DFT results

- orthorhombic cesium calcium iodide CsCaI<sub>3</sub> in Cmcm: r2SCAN meta-GGA volume 44.9 Å³/atom
- tetragonal indium selenide InSe in I4/mmm, +1% biaxial strain in the (001) plane: OFR2 calculated band gap 0.00 eV [experiment: unstrained InSe (γ, R3m): band gap = 1.29 eV]
- LaCoPtSi2 in P4/nmm, no spin: OFR2 (remark: doubtful: it includes the strain energy of another functional's geometry) energy relative to the ferromagnetic start 45.99 meV per Co atom
- trigonal Pt<sub>2</sub>ZnAl<sub>2</sub> intermetallic in P-3m1, at 8 GPa: DFT (PBEsol) density of states within about 0.2 eV of the Fermi level 0.299 states/eV per atom, shear modulus (Hill average) 64.09 GPa, Young's modulus (Hill average) 173.5 GPa, elastic constant C11 273.5 GPa, elastic constant C12 157.5 GPa, elastic constant C13 151.6 GPa
- monoclinic indium gallium aluminum antimonide In<sub>4</sub>GaAlSb<sub>6</sub> in Cm: PET-MAD-S 1.6 (machine-learned potential) elastic Debye temperature 214.6 K
- rhombohedral C5 Nb1 Si4 in R3m: MACE-MPA-0 (machine-learned potential) lowest optical phonon at the zone centre (negative if imaginary) 87.88 cm⁻¹
- SiSe2 in P63/mmc: rVV10 formation energy 0.11 eV/atom [experiment: SiSe2 (Ibam): formation enthalpy = -180 kJ/mol (298 K, thermochemical tables)]
- trigonal hafnium tin vanadium sulfide HfSnVS<sub>6</sub> in P312: r2SCAN+rVV10 magnetic moment 0.11 μB/atom
- orthorhombic RhRu<sub>5</sub> intermetallic in Cmmm: BLYP calculated band gap 0.00 eV
- monoclinic lanthanum molybdenum carbide La<sub>2</sub>Mo<sub>2</sub>C<sub>3</sub> in C2/m: RPA@r2SCAN formation energy -0.21 eV/atom
- tetragonal BaZnCd<sub>6</sub> intermetallic in P4/mmm, -1% biaxial strain in the (110) plane: HSE06 hybrid DFT calculated band gap 0.00 eV
- orthorhombic S4 Si1 Sr2 in Ama2: DFT (PBEsol) hole mass (harmonic mean over directions) 1.508 m_e
- orthorhombic barium cobalt silver nitride Ba<sub>2</sub>CoAgN<sub>2</sub> in Pmmm: HSE06 hybrid DFT largest spin moment on one atom 1.790 μB
- orthorhombic hafnium tantalum vanadium silicide Hf<sub>2</sub>TaVSi<sub>4</sub> in Pmm2: DFT (PBEsol) density of states within about 0.2 eV of the Fermi level 0.506 states/eV per atom
- Co2FePd in P4/nmm: r2SCAN meta-GGA magnetic moment 1.75 μB/atom
- tetragonal La<sub>3</sub>Mg<sub>4</sub>Lu intermetallic in P4/mmm, +0.75% biaxial strain in the (001) plane: MACE-MPA-0 (machine-learned potential) volume 30.0 Å³/atom